{"formula": "Zn₃SSe₂", "sg": "P3̄m1", "xc": "DFT-PBEsol", "mean density of states in a window of roughly ±0.2 eV centred on EF [states/eV per atom]": 0.248}
{"formula": "bcc lithium metal", "xc": "DFT-PBE", "mean density of states in a window of roughly ±0.2 eV centred on EF [states/eV per atom]": 0.479, "average vF [10⁵ m/s]": 8.401, "isotropically averaged Drude plasma energy [eV]": 6.717, "orientation-averaged ρλ product [10⁻¹⁶ Ω m²]": 9.437, "measured": "plasma energy = 6.4 eV (by fitting optical data)"}
{"formula": "TaSbI", "sg": "P3m1", "case": "lattice fixed to that of TaAsI", "xc": "rev-vdW-DF2", "mean density of states in a window of roughly ±0.2 eV centred on EF [states/eV per atom]": 0.635, "average vF [10⁵ m/s]": 4.765}
{"formula": "La3Ag", "sg": "P63/mmc", "case": "at 3 GPa", "xc": "PBE+D3(BJ)", "mean density of states in a window of roughly ±0.2 eV centred on EF [states/eV per atom]": 1.187}